- Al3Ni2Ce (P6/mmm, No. 191), Lu_Ce defect, 1 of 6 replaced: DFT-HSE06 DOS within ~0.4 eV of E_F 0.517 states/eV per atom
- GaAu5Sc6(010) slab (Cmmm, No. 65), 21.4 Å thin film: HISS (remark: doubtful) DOS within ~0.2 eV of E_F 0.415 states/eV per atom
- WNb6C2N5 (P1, No. 1): TM DOS within ~0.4 eV of E_F 0.311 states/eV per atom
- LaAu2ZnGa (I-4m2), (100) surface, 8.6 Å film: OFR2 DOS within ~0.2 eV of E_F 0.696 states/eV per atom
- SnFeMn2 (F-43m, No. 216): PET-OMat-S (machine-learned potential) formation energy from the elements 0.10 eV per atom
- Cu3Pt(100) slab (I4/mmm, No. 139), 5.6 Å thin film: r2SCAN+D3(BJ)+SOC (remark: doubtful: it includes the strain energy of another functional's geometry) E_surf 2.42 J/m²
- NiIrTiSc(110) slab (F-43m, No. 216), 6.6 Å thin film: DFT-PBEsol vacuum work function 4.00 eV
- Pt4Ta (I4/m, No. 87): DFT (LDA) (remark: doubtful: it includes the strain energy of another functional's geometry) formation energy from the elements -0.56 eV per atom
- Hg3ZnS4 (Cm): DFT-PBEsol lowest q = 0 optical phonon frequency ν_opt (minus sign if imaginary) 23.47 cm^-1
- AgNaF6 (R-3, No. 148), neutral V_F defect, periodic cell with 32 atoms: DFT-HSE06 theoretical widest gap in the density of states around E_F 2.813 eV, theoretical highest occupied to lowest unoccupied eigenvalue gap 2.813 eV, net spin magnetic moment per cell 1 μ_B, maximum local spin moment 0.503 μ_B
- RhInBr6 (C2, No. 5), 2D sheet, thickness 1 layer: r2SCAN+rVV10 CBM effective mass 3.01 m_0
- AuPd3Fe2(110) slab (P4/mmm, No. 123), 5.8 Å thin film: DFT-HSE06 net magnetic moment μ 1.29 Bohr magnetons per atom
- Ir6NiGa5, (001) film, about 13 Å thick ({110} on the underlying cubic axes): DFT-PBEsol vacuum work function 5.13 eV
- Ni2BaAs2O8 (R-3, No. 148), Al_Ni defect, 1 of 8 replaced: DFT-r2SCAN unit-cell parameter a 4.939 angstrom, lattice constant c 23.86 angstrom, doped-site bond distance d_avg, averaged over the 6 nearest neighbours 1.914 angstrom, relative variation of the volume per atom 0.249 %
- HfTiS2Se2 (P2/m), In substituting for Ti, 1 in 4: DFT (LDA) DOS within ~0.4 eV of E_F 0.254 states/eV per atom
- Ag2RbPS2Se2 (C2, No. 5), Pb_Ag defect, 1 of 8 replaced: DFT-PBEsol (remark: doubtful: the moment doesn't fit the electron count, so bands are partly filled on this k-mesh) theoretical widest gap in the density of states around E_F 0.850 eV, theoretical highest occupied to lowest unoccupied eigenvalue gap 0.000 eV
- MoW4C5 (P-6m2, No. 187), Nb_W defect (site 1 of 2), 1 of 16 replaced: DFT-PBEsol DOS within ~0.4 eV of E_F 0.212 states/eV per atom
- HfSn4SSe9 (Cm), sheet, 1 layer: rev-vdW-DF2 (remark: doubtful: it includes the strain energy of another functional's geometry) formation energy from the elements -0.41 eV per atom
- PtSn2S3Se3 (P3m1, No. 156), Ga_Sn defect (site 1 of 2), 12.5% Ga doping: DD-RSH-CAM (remark: doubtful) theoretical widest gap in the density of states around E_F 0.450 eV, net spin magnetic moment per cell 0.500 μ_B, maximum local spin moment 0.116 μ_B
- ZrMnRh2 (Fm-3m), (110) surface, 6.6 Å film: DFT-HSE06 DOS within ~0.2 eV of E_F 0.453 states/eV per atom, spin polarisation near the Fermi level -38.96 %, maximum local spin moment 4.458 μ_B
- AlGaBAs3 (Pm, No. 6), Se_As defect (site 6 of 6), 1 of 24 replaced: OFR2 (remark: doubtful: it includes the strain energy of another functional's geometry) substitution energy 0.82 eV
- zirconium trisulphide (P21/m, No. 11), Ca_Zr defect, 1 of 8 replaced: DFT (LDA) net spin magnetic moment per cell 1.934 μ_B, maximum local spin moment 0.296 μ_B
- AlV2F9 (P-3m1, No. 164), Ti_V defect, 1 of 6 replaced: DFT-PBEsol DOS within ~0.4 eV of E_F 0.402 states/eV per atom, spin polarisation near the Fermi level 98.30 %, net spin magnetic moment per cell 11 μ_B, maximum local spin moment 1.682 μ_B
- Sn4Ge2STe5 (P3m1, No. 156), neutral Ge_Te defect (site 1 of 5), supercell size: 36 atoms, reference: pure elements: DFT-r2SCAN (remark: doubtful: the cells may differ in a second way, such as a distortion that only some of them made, so their differences needn't come from the stated change) energy of formation 1.14 eV
- Sr2Pt3Zn6 (P-62m): DFT-HSE06 (remark: doubtful: it includes the strain energy of another functional's geometry) formation energy from the elements -0.55 eV per atom
- Mg2HgSnS3Te (Imm2, No. 44): DFT-PBEsol formation energy from the elements -0.71 eV per atom
- PtTi6Ge2 (P-62m, No. 189), neutral Pt_Ti defect (6-fold site), supercell size: 27 atoms, reference: pure elements: DFT-PBEsol energy of formation -0.31 eV
- CoHfGe (P4/nmm, No. 129), Ga_Ge defect, 1 of 8 replaced: DFT (LDA) DOS within ~0.4 eV of E_F 0.744 states/eV per atom
- Cu2BaTe2 (Pnma, No. 62), Se_Te defect (site 1 of 2), 1 of 16 replaced: rev-vdW-DF2 theoretical widest gap in the density of states around E_F 0.525 eV, theoretical highest occupied to lowest unoccupied eigenvalue gap 0.525 eV
- barium metaniobate (C2/m, No. 12): DFT-HSE06 theoretical electronic band gap 5.08 eV [experiment: BaNb2O6 (C2221): band gap 3.84 eV (powder, diffuse reflectance)]
- Mg2CaBa3 (P4/mmm, No. 123), neutral V_Ca defect, supercell size: 24 atoms, reference: pure elements: DFT-PBEsol energy of formation 0.87 eV
- Sc2Ge(100) slab (P4/nmm, No. 129), 10.1 Å thin film: rev-vdW-DF2 vacuum work function 3.49 eV